When Ge5SSe2Te2 [#160] is calculated with r2SCAN meta-GGA, the softest optical mode frequency at q = 0 (negative if unstable) is 33.69 cm⁻¹.
We ran GGA-PBEsol on LaYPd2 [Amm2] and found that its electron-phonon resistivity at 300 K is 21.1 μΩ-cm.
When PbH4O2BrCl [#8] is calculated with GGA-PBEsol (remark: without LO-TO splitting), the highest Γ-point phonon frequency is 3429 cm⁻¹.
We ran GGA-PBEsol on Al2AgLiTe2Se2 [#5] (remark: doubtful) and found that its orientationally averaged effective hole mass (harmonic average) is 0.479 m₀.
When SnCaBa [#2] is calculated with PET-OMAD-S (machine-learned potential), the volume per atom is 37.2 A^3/atom.
When InZn3AgS5 [#1] is calculated with r2SCAN meta-GGA, the largest In–ligand distance in the first coordination shell is 2.510 Å.
We ran GGA-PBEsol on Sc6SiGeC2 [#225] (-0.8% biaxial strain in the (001) plane) (remark: without LO-TO splitting) and found that its highest Γ-point phonon frequency is 602 cm⁻¹.
We ran HSE06 hybrid DFT on Tl2Au4SbBi [#69] and found that its theoretical bandgap energy is 0.00 eV.
When Si2SnGe [#9] (-1% uniaxial strain along [001]) is calculated with HSE06 hybrid DFT (remark: without LO-TO splitting), the highest Γ-point phonon frequency is 499 cm⁻¹.
When Ga2AlBP4 [P3m1] is calculated with PET-OMat-S (machine-learned potential), the average lattice thermal conductivity at 300 K is 16.00 W/m·K, the κL (⊥ c, 300 K) is 16.59 W/m·K, the c-axis component of the lattice thermal conductivity tensor at 300 K is 14.83 W/m·K and the directionally averaged lattice thermal conductivity at 300 K without isotope scattering is 16.33 W/m·K.
When KRb2TeH [#123] (+3% uniaxial strain along [100], other dimensions held) is calculated with r2SCAN meta-GGA (remark: without LO-TO splitting), the highest Γ-point phonon frequency is 708 cm⁻¹.
Experimentally, unstrained Ag (Fm-3m) has a density of 10.5 g/cm³ (pure). When hcp Ag (-1% biaxial strain in the (11-20) plane) is calculated with r2SCAN meta-GGA, the D_calc is 10.42 g/cm³, the average nearest-neighbor distance is 2.874 Å, the shortest center-to-vertex distance in the Ag coordination polyhedron is 2.874 Å, the largest Ag–ligand distance in the first coordination shell is 2.926 Å and the strain component in the direction normal to (11-20) is 1.366 %.
When GaInS2 [#140] is calculated with LMBJ, the theoretical lowest direct band-gap energy E_dir is 0.623 eV.
We ran PET-MAD-S 1.6 (machine-learned potential) on VTiGe2Si2 [#22] and found that its volume per atom is 14.1 A^3/atom.
We ran GGA-PBEsol on AlInN2 [#156] (-0.5% biaxial strain in the (11-20) plane) and found that its strain energy Es is 0.653 meV per atom and its average in-plane stress (tensile positive) is -1.568 GPa.
When BiSAt [#11] (+4.5% uniaxial strain along [100]) is calculated with r2SCAN+D3(BJ) (remark: without LO-TO splitting), the highest Γ-point phonon frequency is 252 cm⁻¹.
When BiIn5S2Se2Te5 [#8] is calculated with r2SCAN+D3(BJ), the orientationally averaged effective hole mass (harmonic average) is 0.429 m₀ and the Bi6S2Se2Te5–In6S2Se2Te5 mixing energy (C2/m endmembers as reference) is -4.854 meV per atom.
When Mn4AlIn3 [I4/mmm] is calculated with GGA-PBEsol, the MnAl–MnIn mixing energy (P4/mmm endmembers as reference) is 45.37 meV per atom, the Poisson's ratio (Hill) is 0.263, the longitudinal wave speed cL in a polycrystal is 4.992 km/s, the shear sound speed (polycrystalline) is 2.832 km/s and the Debye temperature from elastic wave velocities is 376.5 K.
We ran optB88-vdW on delafossite CoPtO2 and found that its softest optical mode frequency at q = 0 (negative if unstable) is 156.6 cm⁻¹.
When HfZrN2 [P63/mmc] is calculated with PET-OMat-S (machine-learned potential), the E_form is -1.83 eV atom⁻¹.
Experimentally, Y2Si2O7 (C2/m) has a volume of 12.91 Å³/atom (100 K, diffraction). We ran HSE06 hybrid DFT on thortveitite-type Y2Si2O7 and found that its volume per atom is 13.0 A^3/atom.
When ZnMgCd4Se5Te [#8] (-3% biaxial strain in the (001) plane, other dimensions held) is calculated with GGA-PBEsol, the strain energy Es is 18.42 meV per atom and the average in-plane stress (tensile positive) is -3.765 GPa.
We ran r2SCAN meta-GGA on IrBaAgH6 [#216] and found that its E_form is -0.37 eV atom⁻¹.
We ran rVV10 on TiTe3 [#11] and found that its DOS near EF (about ±0.4 eV) is 0.416 states/eV per atom and its highest Γ-point phonon frequency of the simulation cell is 237.1 cm⁻¹.
When SnMgPb2Se4 [#10] (on the lattice of Pb2CdSnSe4) is calculated with r2SCAN meta-GGA (remark: without LO-TO splitting), the highest Γ-point phonon frequency is 177 cm⁻¹.
We ran HSE06 hybrid DFT on Pb3ZnSTe2Se [Pm] (-1.2% uniaxial strain along [001]) and found that its volume per atom is 31.3 A^3/atom.
We ran GGA-PBEsol on AlSr2AsO6 [#225] (+2% uniaxial strain along [111]) (remark: doubtful) and found that its static dielectric constant κ is 19.2.
When HfSc2Te4 [#65] (+2% biaxial strain in the (001) plane) is calculated with SevenNet-0 (machine-learned potential), the strain energy Es is 4.042 meV per atom and the average in-plane stress (tensile positive) is 1.125 GPa.
When AlScB4 [#47] is calculated with SCAN (remark: doubtful: it includes the strain energy of another functional's geometry), the ScB2–AlB2 mixing energy (P6/mmm endmembers as reference) is -11.99 meV per atom.
When CdGa4P4Se [R3m] is calculated with GW (G0W0 from PBE), the theoretical bandgap energy is 2.09 eV.
When Zr2ScMgC [#123] is calculated with MS-B86bl, the E_form is -0.36 eV atom⁻¹.
We ran HSE06 hybrid DFT on In6GaP4As3 [R3m] and found that its volume per atom is 26.1 A^3/atom.